Calculated properties

Ge1 Hf1 O8 Ti1 Zr1 (I$\bar{4}$), neutral F interstitial, 24 atoms per supercell, pure elements as reference by DFT-PBEsol → defect formation energy 1.13 eV
zinc monoselenide (ZnSe), (110) surface, film thickness 18.3 Å by HSE06@PBE → theoretical minimum direct band gap 2.436 eV; vs experiment: bulk ZnSe (F-43m): band gap = 2.7 eV (bulk)
C7 Hf1 Nb2 Ta4 (R3m) by DFT-PBEsol → lattice constant a 3.158 angstrom, c 54.12 angstrom
Ge1 Na8 O6 Sn1 (P1) by SevenNet-0 (machine-learned potential) → transverse acoustic velocity v$_T$ in polycrystalline form 2.387 km s⁻¹, θ$_D$ from the mean sound velocity 310.7 K
hexagonal germanium(IV) oxide, (0001) surface, film thickness 11.3 Å by DFT-r2SCAN (remark: doubtful: it includes the strain energy of another functional's geometry) → γ$_{surf}$ 1.22 J/m²
Ge2 Pb1 Si1 (R3m) by PET-OMat-S (machine-learned potential) → G$_H$ 22.83 GPa, isotropic Young's modulus in the Voigt–Reuss–Hill (VRH) scheme 58.80 GPa, C$_{11}$ 77.09 GPa, C$_{12}$ 30.10 GPa, C$_{13}$ 28.86 GPa, C$_{33}$ 85.76 GPa
titanium trialuminide (TiAl$_3$) (C2/m), neutral Ti-site vacancy, Ti-rich limit, 24-atom supercell by DFT-PBEsol → defect formation energy 2.24 eV
SiGe (P3m1), Sn substituting for Ge (site 2 of 6), 1 in 18 by PET-OMat-S+D3(BJ) (machine-learned potential) → substitution energy E$_{sub}$ 0.42 eV
Se8 Ta1 Ti3 (P$\bar{3}$m1), neutral Se-site vacancy (site 2 of 4), 36 atoms per supercell, pure elements as reference by MACE-MPA-0 (machine-learned potential) (remark: doubtful: it includes the strain energy of another functional's geometry) → defect formation energy 1.78 eV
Ba2 Hf1 O6 Zr1 (P4/mmm), Cl-for-O substitution (next to 2 Hf), site fraction 1/18 by AM05 (remark: doubtful: it includes the strain energy of another functional's geometry) → substitution energy E$_{sub}$ 4.43 eV
Ga1 N3 Sc2 (Immm), (010) surface, film thickness 9.0 Å by DFT-PBE → γ$_{surf}$ 0.92 J/m²
RuRh (R-3m), (11-20) surface, 8.0 Å film by PW91 (remark: doubtful: it includes the strain energy of another functional's geometry) → γ$_{surf}$ 2.63 J/m²
S1 Se5 Sn3 (Cm), ultrathin sheet, thickness 1 layer by r2SCAN+D3(BJ) → hole effective mass (harmonic mean over directions) 0.404 mₑ
wurtzite GaN (P63mc), (10-10) surface, 8.4 Å film by DFT (LDA) → EA 4.48 eV; vs experiment: electron affinity = 4.06 eV ((10-10) face, scanning tunnelling spectroscopy in vacuum)
C2 Ca1 Cd1 O6 (R$\bar{3}$) by MACE-MPA-0 (machine-learned potential) → enthalpy of mixing ΔH$_{mix}$ from the R$\bar{3}$c end members CaCO$_3$ and CdCO$_3$ 5.114 meV per atom
Ga3 Te4 (I4$_1$/amd) by DFT (LDA) → density of states N(E) averaged over approximately E$_F$ ± 0.4 eV 0.296 states/eV per atom
Bi1 Ge1 Sc1 Te4, neutral Sc-site vacancy in a sheet, 28 atoms per supercell, pure elements as reference by DFT-PBEsol (remark: doubtful: the cell, or its vacuum, may be too small for this result) → defect formation energy 3.90 eV
2H-WSSe, ultrathin sheet, 2 ML by revTPSS (remark: doubtful) → ionization potential (IP) 4.42 eV
Al4 Hg1 Ni1 (R$\bar{3}$m) by DFT-PBEsol → formation energy per atom -0.24 eV atom⁻¹
zinc metal (Zn), (0001)-oriented film, approximately 7 Å thick, with Ag on the outermost Zn sites by RPBE (remark: doubtful) → density of states N(E) averaged over approximately E$_F$ ± 0.2 eV 0.245 states/eV per atom
As1 Ge1 P1 Zn1 (I2$_1$2$_1$2$_1$) by DFT-PBE → formation energy per atom -0.19 eV atom⁻¹
Bi2 Sb4 Se3 Te6, ultrathin sheet by DFT-r2SCAN → ionization potential (IP) 5.30 eV
C3 Pt2 Si3 Sn2 (P3m1) by DFT-PBEsol → lattice constant a 3.203 angstrom, c 16.56 angstrom
ordered W$_{0.5}$Mo$_{0.5}$N (Pmm2) by DFT-PBEsol → lattice constant a 2.844 angstrom, lattice parameter b 2.849 angstrom, c 9.858 angstrom